Calculated properties

| formula | space group | case | method | remark | cell volume per atom [A^3/atom] | measured |
|---|---|---|---|---|---|---|
| SnSi3CGe3 | Cm | biaxial ε∥ = -2.25%, (001) plane | DFT (PBE) | - | 19.4 | - |
| TaMo3S8 | P-6m2 | +3% uniaxial strain along [0001] | GFN1-xTB (tight binding) | doubtful: it relaxed to a cell whose proportions differ from the given one's by over 8% | 18.1 | - |
| Cd7ZnS8 | P3m1 | biaxial ε∥ = +0.8%, (11-20) plane | DFT (PBEsol) | - | 24.1 | - |
| Ge3Si2C | P3m1 | biaxial ε∥ = +2%, (11-20) plane | DFT (PBEsol) | - | 18.7 | - |
| titanium aluminum carbide 312 | P63/mmc | - | PET-MAD-S 1.6 (machine-learned potential) | - | 12.8 | - |
| Sr2ScTaO6 | C2/c | - | SevenNet-l3i5+D3(BJ) (machine-learned potential) | - | 13.2 | - |
| Nb4AlC3 MAX phase | - | - | PET-OMat-S (machine-learned potential) | - | 13.2 | - |
| FeCo6Pt | P4/mmm | - | DFT (PBEsol) | - | 11.3 | - |
| B3 zinc oxide | - | - | WC | - | 11.8 | ZnO (P63mc): volume = 11.90 Å³/atom (298 K, diffraction) |
| metatelluric acid | P212121 | - | rev-vdW-DF2 | - | 11.3 | - |
| Li2ZnTaO4 | P-6m2 | - | DFT (PBE) | - | 11.4 | - |
| Cd3F2Br2Cl2 | Fmmm | -0.5% uniaxial strain along [001] | CHGNet 0.3.0 (machine-learned potential) | - | 30.1 | - |
| PdNi6Cu2Sn3 | P-3m1 | at 1.5 GPa | DFT (r2SCAN) | - | 13.1 | - |
| HgSiNBi | P3m1 | - | MACE-MPA-0 (machine-learned potential) | - | 23.4 | - |
| PbGeMo2Te6 | R3 | - | rev-vdW-DF2 | - | 29.8 | - |
| FeSi-type ruthenium monosilicide | P213 | - | DFT (r2SCAN) | - | 13.0 | - |